First-principles data

formula  space group  experimental value  method  volume [Å3/atom]
rutile cobalt fluoride  -  volume 11.69 Å³/atom (diffraction)  MS2  11.7
lead(II) fluoride  Fm-3m  volume 18.02 Å³/atom (diffraction)  GGA-PBEsol  17.1